SrHfPt2Al (I-4m2); DFT-r2SCAN (remark: metallic, and in good metals electrons carry most of the heat); K/μ: 3.19; longitudinal sound velocity vL: 3.72 km/s; shear wave velocity: 1.75 km/s; average speed of sound: 1.97 km/s; Debye temperature θD: 210 K; κL,min: 0.52 W/mK
Ca2RuP4 (Pbca); DFT-r2SCAN; K/μ: 1.57; longitudinal sound velocity vL: 6.66 km/s; shear wave velocity: 3.91 km/s; average speed of sound: 4.34 km/s; Debye temperature θD: 481 K; κL,min: 1.1 W/mK
AlV2Te4 (Fd-3m); r2SCAN+rVV10 (remark: metallic, and in good metals electrons carry most of the heat); K/μ: 2.45; longitudinal sound velocity vL: 4.14 km/s; shear wave velocity: 2.13 km/s; average speed of sound: 2.39 km/s; Debye temperature θD: 237 K; κL,min: 0.52 W/mK
La3Y5O12 (P1); DFT-r2SCAN; K/μ: 2.51; longitudinal sound velocity vL: 6.17 km/s; shear wave velocity: 3.14 km/s; average speed of sound: 3.52 km/s; Debye temperature θD: 415 K; κL,min: 1.1 W/mK
La2RhSn4 (Amm2); DFT-r2SCAN (remark: metallic, and in good metals electrons carry most of the heat); K/μ: 1.98; longitudinal sound velocity vL: 3.86 km/s; shear wave velocity: 2.12 km/s; average speed of sound: 2.37 km/s; Debye temperature θD: 234 K; κL,min: 0.50 W/mK
Nb6FeRh (Pm-3); DFT-r2SCAN (remark: metallic, and in good metals electrons carry most of the heat); K/μ: 2.33; longitudinal sound velocity vL: 5.86 km/s; shear wave velocity: 3.06 km/s; average speed of sound: 3.43 km/s; Debye temperature θD: 398 K; κL,min: 1.0 W/mK
CoRhF6 (P-1); r2SCAN+U; K/μ: 1.28; longitudinal sound velocity vL: 4.10 km/s; shear wave velocity: 2.54 km/s; average speed of sound: 2.80 km/s; Debye temperature θD: 362 K; κL,min: 0.97 W/mK
PbSe (Pm-3m); r2SCAN+rVV10 (remark: metallic, and in good metals electrons carry most of the heat); K/μ: 3.39; longitudinal sound velocity vL: 2.97 km/s; shear wave velocity: 1.37 km/s; average speed of sound: 1.54 km/s; Debye temperature θD: 155 K; κL,min: 0.36 W/mK; vs lab value: PbSe (Fm-3m): longitudinal speed of sound = 3200 m/s, or 3.2 km/s (300 K, ultrasonic pulse-echo), transverse speed of sound = 1750 m/s (300 K, ultrasonic pulse-echo), mean speed of sound = 1.963 km/s, Debye temperature = 138 K (200 K, calorimetric)